Within DFT (PBE), GaBPSb in R3m is found to have a mean electron effective mass of 0.31 m_e.
A 2D slab of vanadium(IV) selenide was studied in DFT (PBE), where its largest spin moment on one atom equals 0.873 μB.
Within DFT (PBE), cubic Y₄PSe₃ in Pm3̄m, #221 is found to have a formation energy of -1.77 eV/atom.
monoclinic divanadium pentoxide in C2/m, #12 was studied in DFT (PBEsol), where its mean electron effective mass equals 1.95 m_e.
monoclinic Mo₂TaSc in P2/m, #10 ((001)-plane biaxial strain: -1%) was studied in DFT (PBE), where its lattice constant a equals 2.809 Å, its lattice constant b equals 4.435 Å, its lattice constant c equals 5.622 Å, its density equals 10.01 g/cm³, its mean distance to the nearest neighbour equals 2.754 Å and its shortest distance from Ta to its first shell of neighbours equals 2.739 Å.
In the lab, CdS (P63mc) shows a band gap of 2.5 eV (298 K). Within GW (G₀W₀@PBE), wurtzite cadmium monosulfide is found to have a computed band gap of 2.22 eV.
Within r2SCAN meta-GGA, orthorhombic AlB₂Sb₃ in Cmc2₁, #36 (at 16 GPa) is found to have a volume of 18.5 Å³/atom.
Within GW (G₀W₀@PBE), trigonal Cd₂MgS₂Se in P3m1, #156 is found to have a computed smallest direct gap of 2.320 eV.
Experimentally, unstrained Te (crystalline tellurium, P3121) has a highest zone-centre phonon of 142 cm⁻¹ (Raman scattering). Within PBE+D3(BJ), trigonal tellurium (+2% [112̄0] uniaxial strain) (remark: without LO-TO splitting) is found to have a highest zone-center phonon frequency of 128 cm-1.
When AlN (P63mc) is measured, the formation enthalpy is -318 kJ/mol (hexagonal, 298 K). Within DFT (PBE), aluminium nitride is found to have a formation energy of -1.41 eV/atom.
Within DFT (PBE), La2RhZn in P4/mmm is found to have a formation energy of -0.48 eV/atom.
tetragonal AlCoAg in I4mm, #107 ((001)-plane biaxial strain: +3%) was studied in DFT (PBEsol) (remark: without LO-TO splitting), where its highest zone-center phonon frequency equals 305 cm-1.
Within vdW-DF-cx, a sheet of Tl4O3 (+2% biaxial strain in its plane) is found to have an ionization energy of 4.61 eV.
Within rev-vdW-DF2, rhombohedral ZrSrN₂ in R3̄m, #166 is found to have a volume of 14.7 Å³/atom.
rhombohedral ScIn₃O₆ in R3, #146 (lattice fixed to that of In₃AlO₆) was studied in MS2, where its computed band gap equals 2.63 eV.
Experiment gives unstrained NiSb2 (Pnnm) a volume of 19.00 Å³/atom (diffraction). Within MACE-MPA-0 (machine-learned potential), orthorhombic nickel diantimonide in Pnnm, #58 ((001)-plane biaxial strain: -2.4%) is found to have a volume of 21.1 Å³/atom.
HfGeN2 in C2/m was studied in DFT (PBEsol), where its volume equals 12.3 Å³/atom.
Within PW91, trigonal PbTiCSn in P3m1, #156 is found to have a volume of 21.7 Å³/atom.
orthorhombic TiHfC₂ in Pmmn, #59 ((010) biaxial strain, ε∥ = +2.25%, ε⊥ = 0) was studied in DFT (PBE), where its density of states within about 0.2 eV of the Fermi level equals 0.148 states/eV per atom and its mean in-plane stress, positive in tension equals 11.99 GPa.
Within r2SCAN meta-GGA, triclinic Al₃Ga₂CuO₈ in P1, #1 (remark: doubtful: it includes the strain energy of another functional's geometry) is found to have a formation energy of -2.44 eV/atom.
Within vdW-DF, tetragonal CdLiH₂ in P4/mmm, #123 is found to have a density of states within about 0.2 eV of the Fermi level of 0.186 states/eV per atom and a mean Fermi velocity of 8.473 10⁵ m/s.
Within DFT (PBEsol), Al3InN4 in Pm-3m is found to have a density of 5.445 g/cm³, a mean distance to the nearest neighbour of 2.125 Å, a lattice constant a of 4.251 Å and a mean distance from the Al site to its 6 nearest neighbours of 2.125 Å.
Within DFT (PBE), monoclinic NiFeMo in P2₁/m, #11 is found to have a lattice constant a of 4.721 Å, a lattice constant b of 7.637 Å, a lattice constant c of 4.722 Å and a β of the conventional cell of 119.9 °.
Within PET-OMAD-S (machine-learned potential), hexagonal Cu₂Ba₂PSb in P6̄m2, #187 is found to have an elastic constant C44 of 30.21 GPa.
Within DFT-LDA, orthorhombic Sn₃SiGe₂ in Imm2, #44 ((001)-plane biaxial strain: +2%) (remark: doubtful) is found to have a density of states within about 0.2 eV of the Fermi level of 0.069 states/eV per atom.
Within r2SCAN+D3(BJ), Ti2SeTe3 in P21/m (on the lattice of Mo2SeTe3) is found to have a density of states within about 0.4 eV of the Fermi level of 0.463 states/eV per atom.
In the lab, WMoS2Se2 (alloy, P63/mmc) shows an optical gap of 1.74 eV (nanostructure, UV-Vis absorbance). WMoS2Se2 in P-6m2 (+3% biaxial strain in the (0001) plane, other dimensions held) was studied in HSE06 hybrid DFT, where its computed smallest direct gap equals 0.505 eV.
orthorhombic zinc metasilicate in Ibam, #72 (+1.2% [001] uniaxial strain) was studied in HSE06@PBE, where its computed smallest direct gap equals 5.415 eV.
Within r2SCAN meta-GGA, trigonal TiSi₃O₈ in P3m1, #156 is found to have a density of 1.935 g/cm³, a mean distance to the nearest neighbour of 1.623 Å, a lattice constant a of 5.364 Å, a lattice constant c of 8.956 Å and a mean distance from the Ti site to its 4 nearest neighbours of 1.782 Å.
Within PET-OMat-S (machine-learned potential), TaNbAsP in Imm2 (+1.6% uniaxial strain along [010]) is found to have an energy relative to the unstrained cell of 2.466 meV/atom and a uniaxial stress, positive in tension of 2.920 GPa.
tetragonal VTaSe₅ in I4mm, #107 was studied in SevenNet-0 (machine-learned potential), where its volume equals 38.5 Å³/atom.
Within r2SCAN meta-GGA, trigonal GaAl₂As₂Bi in P3m1, #156 is found to have a density of states within about 0.2 eV of the Fermi level of 0.033 states/eV per atom, a shear modulus (Hill average) of 35.46 GPa, a Young's modulus (Hill average) of 88.99 GPa, an elastic constant C11 of 112.1 GPa, an elastic constant C12 of 37.06 GPa and an elastic constant C13 of 29.54 GPa.